When tetragonal MoO6Re (space group P4/mmm, No. 123) (uniaxially strained by +1% along [100]) is calculated with rev-vdW-DF2, the electronic density of states near the Fermi level (within about 0.2 eV) is 0.157 states/eV per atom.

When tetragonal AsBiGa2 (space group P-4m2, No. 115) is calculated with GGA-PBE, the ρ_calc is 6.170 g/cc, the mean NN distance is 2.603 angstrom, the a-axis length is 4.307 angstrom, the c is 6.142 angstrom and the ⟨d⟩ from the Bi site to its 4 NNs is 2.737 angstrom.

We ran MACE-MPA-0 (machine-learned potential) on orthorhombic GaIn3Se4 (space group Cmmm, No. 65) and found that its cell volume per atom is 25 Å3/atom.

We ran Stillinger-Weber (force field) on an atomically thin sheet of SeTeW (-2.4% in-plane biaxial strain) and found that its energy difference ΔE with respect to the unstrained lattice is 15.95 meV atom⁻¹ and its average in-plane stress (tensile positive) is -3.325 N/m.

Experimentally, unstrained HfRuP (P-62m) has a band gap of 0 eV (a metal, no gap). When HfRuP (space group P-62m) (-1% biaxial strain in the (11-20) plane) is calculated with GGA-PBEsol, the calculated band gap is 0.0 eV.

When rhombohedral O2PtSn (space group R-3m, No. 166) is calculated with PET-MAD-S 1.6 (machine-learned potential), the bulk modulus B is 139 GPa.

When trigonal BaCa2F6 (space group P-3m1, No. 164) (-1.6% equibiaxial strain in (0001)) is calculated with GGA-PBEsol, the energy difference ΔE with respect to the unstrained lattice is 3.357 meV atom⁻¹ and the mean in-plane stress (negative in compression) is -1.860 GPa.

When cubic cesium thallium trichloride (space group Fm-3m, No. 225) is calculated with GGA-PBE, the a-axis length is 11.31 angstrom, the ρ_calc is 4.069 g/cc and the mean NN distance is 2.949 angstrom.

When h-BN (space group P63/mmc) (-1.5% biaxial strain in the (0001) plane) is calculated with DFT-LDA, the energy difference ΔE with respect to the unstrained lattice is 14.22 meV atom⁻¹ and the mean in-plane stress (negative in compression) is -17.94 GPa.

When TiMo2TaSe8 (space group Pmm2) is calculated with r2SCAN+rVV10, the electronic density of states near the Fermi level (within about 0.4 eV) is 0.474 states/eV per atom.

When monoclinic PtSnTe4 (space group P2/m, No. 10) (uniaxially strained by -2% along [010]) is calculated with PBE+D3(BJ), the cell volume per atom is 27 Å3/atom.

We ran PBE+D3(BJ) on trigonal I4PbZn (space group P3m1, No. 156) (+2.4% (0001) biaxial strain, out-of-plane dimension fixed) and found that its mean NN distance is 3.073 angstrom, its minimum first-shell distance around Pb is 3.214 angstrom and its maximum first-shell Pb–neighbour separation r_max is 3.214 angstrom.

Experiment gives MnS2 (pyrite, Pa-3) an ordered moment of 5 μB (for Mn). When cubic manganese disulfide (space group Pa-3, No. 205) is calculated with LAK, the highest spin moment of any atom is 4.495 μB.

When AlSb (F-43m) at ambient pressure is measured, the volume is 28.86 Å³/atom (diffraction). We ran GGA-PBE on B3 aluminum antimonide (at p = 0.5 GPa) and found that its cell volume per atom is 30 Å3/atom.

When tetragonal AlBi2O6Sc (space group P4/mmm, No. 123) is calculated with MS2, the calculated band gap is 0.8 eV.

When tetragonal Ag2AlCo (space group P4/mmm, No. 123) (at p = 2 GPa) is calculated with PET-OMAD-S (machine-learned potential), the cell volume per atom is 14 Å3/atom.